First-principles data

At the PBE0@PBE level, a (001) slab of La2CdSnO6 (P21/c) (film thickness 9.0 Å) shows an EA of 2.96 eV. According to PBE, ordered Zr0.5Ti0.5O2 (P21) has a lattice constant a of 5.030 Å, a length of lattice vector b of 5.090 Å and a c of 5.216 Å. According to PBEsol, a (010) slab of lautite (CuAsS) (film thickness 3.8 Å) has a mean nearest-neighbour distance of 2.209 Å, a z_max − z_min of the slab's atomic positions of 2.113 Å and a shortest interatomic distance of 2.189 Å. At the PBEsol level, Pt_{Cu}^0 (site 1 of 2) in RhPtCu6 (P-6m2) (24 atoms per supercell, pure elements as reference) shows a formation energy of 0.04 eV. At the HSE03 level, a (110) slab of Ga3AsN2 (Cmc21) (film thickness 10.3 Å) shows a computed VBM–CBM gap of 1.90 eV. At the PBEsol+D3(BJ) level, CsRbSnI6 (F-43m) (remark: doubtful: the run may have ended in a false, metastable or unconverged electronic or spin state) shows a GH of 6.69 GPa, a Young's modulus E in the Hill approximation of 18.37 GPa and a Poisson's ratio (Voigt–Reuss–Hill average) of 0.372. According to PBE, Ga2AlSb3 (P3m1) has an average volume per atom of 30.1 A^3/atom. At the PBE level, a (111) slab of Mn3Ge (Pm-3m) (film thickness 8.3 Å) shows a vacuum work function of 4.28 eV. At the PBE level, a neutral Al vacancy (site 1 of 2) in Ga2AlP3 (P3m1) (36-atom cell) (remark: doubtful: the moment doesn't fit the electron count, so bands are partly filled on this k-mesh) shows a net magnetic moment of the simulation cell (spin only) of 1.376 Bohr magnetons and a maximum local spin moment of 0.151 Bohr magnetons. According to PBE, a (11-20)-oriented film of titanium(II) sulfide (TiS) (~8 Å thick) has a vacuum work function of 3.68 eV. At the PBEsol level, a (11-20) slab of GeSi3C3Sn (P3m1) (film thickness 8.4 Å) shows a vacuum work function of 4.67 eV. According to rSCAN, W_{Ta} in ZrTa2C3 (P-3m1) (sublattice concentration 1/8) has an electronic density of states near the Fermi level (within about 0.4 eV) of 0.289 states/eV per atom. At the PBE level, ZnCdNi4O8 (I-4m2) shows an average volume per atom of 10.7 A^3/atom. At the PBEsol level, a (100) slab of ordered Sn0.5Si0.5O2 (P-421m) (film thickness 8.9 Å) shows an EA of 5.75 eV. At the r2SCAN level, N_{C} (site 4 of 5) in Hf2Ta2VC5 (R3m) (doped with 6.67% nitrogen) shows an electronic density of states near the Fermi level (within about 0.4 eV) of 0.289 states/eV per atom. According to r2SCAN, a sheet of Ge2SSe (Pmc21) (3 layers) has a computed VBM–CBM gap of 1.34 eV. Measurements on bulk Ge2SSe (alloy, Pnma) find a band gap of 1.28 eV (optical absorption).